First-principles data

AlBN2 (Cm, #8), -0.75% biaxial strain in the (001) plane by r²SCAN+rVV10 => a-axis length 5.592 angstrom, cell parameter along the b axis 2.690 angstrom, unit cell dimension c 4.822 angstrom, theoretical density 3.099 g/cm^3, average distance from each atom to its closest neighbor 1.581 angstrom, d_min(N–first shell) 1.496 angstrom
LaNaTe2 (R-3m, #166) by r2SCAN => a-axis length 4.644 angstrom, unit cell dimension c 22.43 angstrom, theoretical density 4.959 g/cm^3, average distance from each atom to its closest neighbor 3.254 angstrom, mean bond length at the La site for 6-fold coordination 3.239 angstrom
HgZnSe2 (R3m) by r2SCAN => a-axis length 4.169 angstrom, unit cell dimension c 41.45 angstrom, theoretical density 6.769 g/cm^3, average distance from each atom to its closest neighbor 2.525 angstrom
CdMg2S2Se (Cmc2_1, #36) by r2SCAN => a-axis length 12.42 angstrom, cell parameter along the b axis 7.137 angstrom, unit cell dimension c 6.667 angstrom, theoretical density 3.417 g/cm^3, average distance from each atom to its closest neighbor 2.487 angstrom
orthorhombic ZnGeN2 (Pna21), +2.25% biaxial strain in the (001) plane by r2SCAN => a-axis length 5.569 angstrom, cell parameter along the b axis 6.570 angstrom, unit cell dimension c 5.131 angstrom, theoretical density 5.874 g/cm^3, average distance from each atom to its closest neighbor 1.919 angstrom, d_min(Ge–first shell) 1.869 angstrom; vs measured: ZnGeN2 (Pna21): a = 5.467, b = 6.446, c = 5.191 Å (powder XRD, on the paper's own axes)
AsOF (P-1, #2) by r²SCAN+D3(BJ) (remark: doubtful) => a-axis length 4.189 angstrom, cell parameter along the b axis 4.669 angstrom, unit cell dimension c 5.244 angstrom
Ga5AlP4As2 (P3m1), +2% uniaxial strain along [11-20] by HSE06 => a-axis length 3.914 angstrom, unit cell dimension c 19.45 angstrom, theoretical density 4.125 g/cm^3, average distance from each atom to its closest neighbor 2.351 angstrom, d_min(Al–first shell) 2.406 angstrom, first-shell Al bond distance (max.) 2.526 angstrom
AlCo2La2Si (P4mm, #99) by r2SCAN => a-axis length 4.075 angstrom, unit cell dimension c 7.476 angstrom, theoretical density 6.027 g/cm^3, average distance from each atom to its closest neighbor 2.568 angstrom
Sn2CdI6 (C2/m, #12), -0.5% uniaxial strain along [100] by r²SCAN+rVV10 => a-axis length 15.94 angstrom, cell parameter along the b axis 4.391 angstrom, unit cell dimension c 10.38 angstrom, theoretical density 5.234 g/cm^3, average distance from each atom to its closest neighbor 3.078 angstrom, d_min(Cd–first shell) 3.003 angstrom
Au4Nb (I4/m, #87) by r2SCAN => a-axis length 6.409 angstrom, unit cell dimension c 4.237 angstrom, theoretical density 16.81 g/cm^3, average distance from each atom to its closest neighbor 2.844 angstrom, mean bond length at the Au site for 12-fold coordination 2.913 angstrom
Be2STe (I-42d, #122), +1.2% biaxial strain in the (001) plane by r2SCAN => a-axis length 5.329 angstrom, unit cell dimension c 10.39 angstrom, theoretical density 3.998 g/cm^3, average distance from each atom to its closest neighbor 2.226 angstrom, d_min(S–first shell) 2.155 angstrom, first-shell S bond distance (max.) 2.155 angstrom
WSeTe (C2/m), -3% biaxial strain in the (100) plane by r²SCAN+D3(BJ) => a-axis length 15.18 angstrom, cell parameter along the b axis 3.256 angstrom, unit cell dimension c 6.048 angstrom, theoretical density 9.413 g/cm^3, average distance from each atom to its closest neighbor 2.595 angstrom, d_min(Te–first shell) 2.788 angstrom
GaSnAgF6 (P312, #149) by r2SCAN => a-axis length 5.696 angstrom, unit cell dimension c 4.836 angstrom, theoretical density 5.015 g/cm^3, average distance from each atom to its closest neighbor 2.019 angstrom, d_min(Sn–first shell) 2.421 angstrom, first-shell Sn bond distance (max.) 2.421 angstrom
ZnTe (F-43m, #216), +1% uniaxial strain along [111] by r2SCAN => a-axis length 6.125 angstrom, theoretical density 5.578 g/cm^3, average distance from each atom to its closest neighbor 2.650 angstrom, d_min(Te–first shell) 2.650 angstrom, first-shell Te bond distance (max.) 2.660 angstrom, mean strain normal to the load axis -0.218 %; vs measured: unstrained ZnTe (F-43m): a = 6.101 Å (powder, X-ray diffraction); unstrained ZnTe (cubic, F-43m): density = 5.51 g/cm³ (298 K)
Ni2RuMo (I-4m2, #119) by r2SCAN => a-axis length 3.691 angstrom, unit cell dimension c 7.340 angstrom, theoretical density 10.44 g/cm^3, average distance from each atom to its closest neighbor 2.602 angstrom
Cd2HgS2Te (Imm2) by HSE06 => a-axis length 4.332 angstrom, cell parameter along the b axis 12.98 angstrom, unit cell dimension c 6.094 angstrom, theoretical density 5.983 g/cm^3, average distance from each atom to its closest neighbor 2.599 angstrom
In2ZnS2Se2 (P1, #1), at 2 GPa by HSE06 => a-axis length 5.527 angstrom, cell parameter along the b axis 5.575 angstrom, unit cell dimension c 6.835 angstrom, theoretical density 4.945 g/cm^3, average distance from each atom to its closest neighbor 2.411 angstrom, d_min(Se–first shell) 2.458 angstrom
Sn4MgSe5 (R-3m, #166), +1% biaxial strain in the (0001) plane by r2SCAN => a-axis length 4.227 angstrom, unit cell dimension c 51.09 angstrom, theoretical density 5.634 g/cm^3, average distance from each atom to its closest neighbor 2.952 angstrom, d_min(Sn–first shell) 2.998 angstrom, first-shell Sn bond distance (max.) 3.043 angstrom
kotulskite (PdTe) (P6_3/mmc, #194) by r2SCAN => a-axis length 4.184 angstrom, unit cell dimension c 5.736 angstrom, theoretical density 8.938 g/cm^3, average distance from each atom to its closest neighbor 2.809 angstrom, d_min(Pd–first shell) 2.809 angstrom, first-shell Pd bond distance (max.) 2.868 angstrom; vs measured: a = 4.152, c = 5.672 Å (NiAs type, 298 K), density = 9.18 g/cm³ (kotulskite, nickeline type)
NbTaSc2Ge2 (P-4m2, #115) by r2SCAN => a-axis length 3.918 angstrom, unit cell dimension c 7.403 angstrom, theoretical density 7.440 g/cm^3, average distance from each atom to its closest neighbor 2.795 angstrom
NaAg2Cl3 (I4/mmm) by r2SCAN => a-axis length 3.933 angstrom, unit cell dimension c 16.69 angstrom, theoretical density 4.439 g/cm^3, average distance from each atom to its closest neighbor 2.772 angstrom
MoWO6 (R3m, #160) by HSE06 => a-axis length 5.385 angstrom, unit cell dimension c 13.35 angstrom, theoretical density 5.582 g/cm^3, average distance from each atom to its closest neighbor 1.756 angstrom, d_min(Mo–first shell) 1.749 angstrom, first-shell Mo bond distance (max.) 1.749 angstrom
PtMnBr6 (R-3, #148) by r2SCAN => a-axis length 6.464 angstrom, unit cell dimension c 17.55 angstrom, theoretical density 5.723 g/cm^3, average distance from each atom to its closest neighbor 2.526 angstrom
MoWSe4 (Cm, #8) by r²SCAN+D3(BJ) => a-axis length 13.17 angstrom, cell parameter along the b axis 3.302 angstrom, unit cell dimension c 5.721 angstrom, theoretical density 8.034 g/cm^3, average distance from each atom to its closest neighbor 2.524 angstrom, mean bond length at the Se site for 3-fold coordination 2.527 angstrom
H6O2ICl (R3m) by HSE06+D3 => a-axis length 4.955 angstrom, theoretical density 2.301 g/cm^3, average distance from each atom to its closest neighbor 1.232 angstrom, d_min(I–first shell) 2.265 angstrom, first-shell I bond distance (max.) 2.265 angstrom
CdZnSeTe (I212121) by r2SCAN => a-axis length 6.142 angstrom, cell parameter along the b axis 6.157 angstrom, unit cell dimension c 12.09 angstrom, theoretical density 5.586 g/cm^3, average distance from each atom to its closest neighbor 2.574 angstrom
NbAs2 (C2/m, #12), +3% biaxial strain in the (100) plane by r2SCAN => a-axis length 9.364 angstrom, cell parameter along the b axis 3.521 angstrom, unit cell dimension c 8.074 angstrom, theoretical density 7.061 g/cm^3, average distance from each atom to its closest neighbor 2.627 angstrom, d_min(As–first shell) 2.451 angstrom; vs measured: NbAs2 (C2/m): a = 9.402, b = 3.395, c = 7.821 Å (powder X-ray diffraction, on the paper's own axes); unstrained NbAs2 (monoclinic, C2/m): density = 7.41 g/cm³
SnIn2ZnO6 (R3, #146) by r2SCAN => a-axis length 5.398 angstrom, unit cell dimension c 14.33 angstrom, theoretical density 7.023 g/cm^3, average distance from each atom to its closest neighbor 2.052 angstrom, d_min(Zn–first shell) 2.031 angstrom, first-shell Zn bond distance (max.) 2.031 angstrom
AgZn3Ca8 (P422, #89) by r2SCAN (remark: doubtful: the k-mesh, or the interpolation on it, may be too coarse) => a-axis length 7.456 angstrom, unit cell dimension c 6.694 angstrom
α-Ga2O3 (R-3c, #167) by r2SCAN => a-axis length 4.998 angstrom, unit cell dimension c 13.47 angstrom, theoretical density 6.407 g/cm^3, average distance from each atom to its closest neighbor 1.932 angstrom, mean bond length at the Ga site for 6-fold coordination 2.004 angstrom; vs measured: a = 4.982, c = 13.433 Å (powder), density = 6.46 g/cm³ (α)
YScIn2N4 (C2/m), +1.2% biaxial strain in the (001) plane by r2SCAN => a-axis length 10.89 angstrom, cell parameter along the b axis 3.377 angstrom, unit cell dimension c 5.757 angstrom, theoretical density 6.701 g/cm^3, average distance from each atom to its closest neighbor 2.286 angstrom, d_min(In–first shell) 2.272 angstrom
AcSr2NaTe4 (P2/m, #10) by HSE06 => a-axis length 8.113 angstrom, cell parameter along the b axis 4.749 angstrom, unit cell dimension c 8.159 angstrom, theoretical density 5.224 g/cm^3, average distance from each atom to its closest neighbor 3.299 angstrom, cell angle beta (conventional cell) 108.9 degrees